Calculated properties

Formula & Symmetry & System & experimental value & Functional & Remark & Volume per atom [Å^3/atom] \\
\hline
Be3PbS3Se & P3m1 & - & - & SevenNet-0+D3(BJ) (machine-learned potential) & - & 17.8 \\
tetragonal zircon BiVO4 & - & - & volume = 14.63 Å³/atom (diffraction) & WC & - & 14.5 \\
Mg3N2 & P6_3/mmc & biaxial ε∥ = +3%, (0001) plane & - & PET-MAD-S 1.6 (machine-learned potential) & - & 13.1 \\
In3AsS3 & Cm & +1.5% axial strain in the [001] direction & - & PBEsol & - & 27.8 \\
ordered FrMnBr0.5Cl2.5 & Amm2 & +2.4% axial strain in the [100] direction & - & r²SCAN+rVV10 & not the ground state & 29.8 \\
HfRhP & F-43m & - & - & r2SCAN & - & 17.4 \\
InSnF5 & Immm & biaxial ε∥ = +0.75%, (001) plane & - & PBEsol & - & 20.6 \\
KAlGe & P-6m2 & - & - & PBEsol+D3(BJ) & - & 27.2 \\